Calculated properties

Within PBEsol, MgCdSn$_{2}$O$_{6}$ in R3 (+1% biaxial strain in the (0001) plane) is found to have an atomic volume of 12.3 A^3/atom.
Ga$_{4}$Se$_{3}$S in P3m1 (-1.5% biaxial strain in the (0001) plane) was studied in rev-vdW-DF2, where its atomic volume equals 23.6 A^3/atom.
Ag$_{2}$CuSn in Pmm2 (+1% biaxial strain in the (010) plane) was studied in PBE, where its atomic volume equals 18.1 A^3/atom.
Within PBEsol, W2MoO9 in Cmmm (+2.4% uniaxial strain along [010]) is found to have an atomic volume of 15.3 A^3/atom.
Ta3MoC4 in Pm-3m was studied in AM05, where its atomic volume equals 10.7 A^3/atom.
Hg$_{2}$ZnTe$_{3}$ in P3m1 was studied in PBEsol, where its atomic volume equals 32.3 A^3/atom.
Within PBEsol, γ-Li$_{3}$PO$_{4}$ is found to have an atomic volume of 9.8 A^3/atom. Experiment gives it a volume of 9.89 Å³/atom (diffraction).
Within optB88-vdW, HfSnO$_{4}$ in Cmmm (+1.2% uniaxial strain along [100]) is found to have an atomic volume of 12.7 A^3/atom.